DFT (PBE) predicts that ZrSi2C2Sn (P3m1) has an electronic density of states near the Fermi level (within about 0.2 eV) of 0.560 states/eV per atom.

vdW-DF2 predicts that HgPbSe2 (P4/mmm) has a bulk modulus of 39 GPa.

DFT (PBE) predicts that Ga7PAs6 (R3m) has a cell volume per atom of 23.3 A^3/atom.

PBE+D3(BJ) gives vanadium tin telluride (VSnTe4) (P3m1) (FM state) an electronic density of states near the Fermi level (within about 0.4 eV) of 0.753 states/eV per atom, a spin polarization P close to the Fermi level of 45.60 % and a largest single-site spin moment (m_max) of 1.612 μ_B.

DFT (PBEsol) gives hafnium monoboride (Fm-3m) (in the unit cell of HfC) (remark: without LO-TO splitting) an ω_max(Γ) of 559 cm-1.

DFT (PBE) gives Ti3Cr2Mn7 intermetallic (P-3m1) a formation energy per atom of -0.02 eV/atom.

DFT (PBE) gives Ti2SiO6 (C2) (uniaxial [001] strain of -2%) (remark: doubtful) a harmonic mean of the directional hole effective masses of 2.051 m_0.

DFT (PBE) predicts that SrPb intermetallic (Cmcm) has an electronic density of states near the Fermi level (within about 0.2 eV) of 0.451 states/eV per atom, a polarization-averaged intraband plasma energy of 2.914 eV and a (ρλ)_avg over directions of 34.12 10⁻¹⁶ Ω m².

PET-OMAD-S (machine-learned potential) gives Pt10PbSnSi2 (Pmmm) (remark: without LO-TO splitting) an ω_max(Γ) of 367 cm-1.

DFT (PBE) predicts that vanadium tantalum niobium oxide (V2TaNbO8) (C222) (-4.5% equibiaxial strain in (001), other strain components zero) has a ⟨dNN⟩ of 1.933 Å, a shortest center-to-vertex distance in the O coordination polyhedron of 1.932 Å and a maximum first-shell O–neighbour separation r_max of 2.015 Å.

PET-MAD-S 1.6 (machine-learned potential) predicts that yttrium scandium indium nitride (YScIn2N4) (Cm) ((100)-plane biaxial strain: +2%) has a cell volume per atom of 13.1 A^3/atom.

DFT (PBEsol) predicts that KNa2AsO4 (I-42m) has a static dielectric constant of 7.3.

DFT-LDA predicts that cubic SrTiO3 (Pm-3m) (+2% uniaxial strain along [001]) has a calculated energy band gap of 1.66 eV. Experimentally, unstrained SrTiO3 (cubic perovskite, Pm-3m) has a band gap of 3.25 eV.

DFT-LDA gives anatase titanium(IV) oxide (remark: doubtful: it includes the strain energy of another functional's geometry) a relative energy (rutile phase = 0) of -11.15 meV per atom.

DFT (PBEsol) gives cadmium zinc selenide (CdZn3Se4) (P3m1) a cell volume per atom of 23.7 A^3/atom.

DFT (PBE) gives β-trisilicon tetranitride (uniaxial strain ∥ [0001]: +2.25%, transverse dimensions constant) a lowest optical phonon frequency at Γ (imaginary shown as negative) of 174.6 cm-1.

DFT (PBEsol) predicts that potassium copper hydride (KCuH3) (I4/mcm) has a cell volume per atom of 11.1 A^3/atom.

DFT-LDA gives cubic perovskite calcium manganese oxide (remark: not the ground state) a magnetic moment of 0.58 μB/atom.

TPSS gives Si4GeCSn2 (Cm) (+1.5% equibiaxial strain in (001), other strain components zero) an electronic density of states near the Fermi level (within about 0.2 eV) of 0.117 states/eV per atom, an E_strain of 5.380 meV per atom and a half-trace of the in-plane stress tensor (compression negative) of 2.639 GPa.

DFT (PBEsol) gives TaVN2 (P3m1) (at 3 GPa) an electronic density of states near the Fermi level (within about 0.2 eV) of 0.402 states/eV per atom and a mean Fermi speed of 2.645 10⁵ m/s.

DFT (PBEsol) predicts that hcp Ru (P63/mmc) has a cell volume per atom of 13.3 A^3/atom. When it is measured, the volume is 13.55 Å³/atom (diffraction).

HSE06@PBE gives MgAl2O4 spinel (Fd-3m) (-1.5% biaxial strain in the (001) plane, other dimensions held) a calculated Eg^dir of 7.389 eV.

PET-OMat-S (machine-learned potential) predicts that CrNbO4 (I41md) has a cell volume per atom of 11.4 A^3/atom.

DFT (PBEsol) gives rock-salt columbium carbide a ν_VRH of 0.228, an aggregate compressional wave velocity VP of 8.753 km s⁻¹, a transverse elastic wave velocity in the polycrystal of 5.195 km s⁻¹ and a θD from the mean sound velocity of 770.1 K. Measurements on it find a Poisson's ratio of 0.227 and a Debye temperature of 742 K (from elastic constants, per gram-atom of alloy).

DFT (PBE) gives R8 Si (R-3) (+0.5% uniaxial strain along [0001]) an average Poisson strain of -0.089 %.

HSE06@PBE predicts that a nanosheet of ZrSSe (both in-plane lattice constants changed by -1.6%) has an ionization potential (IP) of 6.04 eV.

DFT (PBEsol) predicts that indium chromium oxide (InCrO3) (Pnma) (remark: not the ground state) has a formation energy per atom of -1.76 eV/atom.

revTPSS predicts that InAlSb2 (Ima2) has a calculated energy band gap of 0.75 eV.

PET-OMAD-S+D3(BJ) (machine-learned potential) predicts that hafnium platinum sulfide (HfPtS4) (P2/m) ((100)-plane biaxial strain: +1%) (remark: without LO-TO splitting) has an ω_max(Γ) of 349 cm-1.

DFT (PBEsol) gives Co3Au3InSn (Pmm2) a cell volume per atom of 16.8 A^3/atom.

DFT (PBE) predicts that PtCoAl2 intermetallic (P4/mmm) has an electronic density of states near the Fermi level (within about 0.2 eV) of 0.343 states/eV per atom, a mean Fermi speed of 6.465 10⁵ m/s, a spin polarization P close to the Fermi level of 23.75 % and a largest single-site spin moment (m_max) of 0.784 μ_B.

LAK gives MgZnCl4 (P-4m2) (+1% uniaxial strain along [110]) a conduction-band effective mass of 0.44 m_0.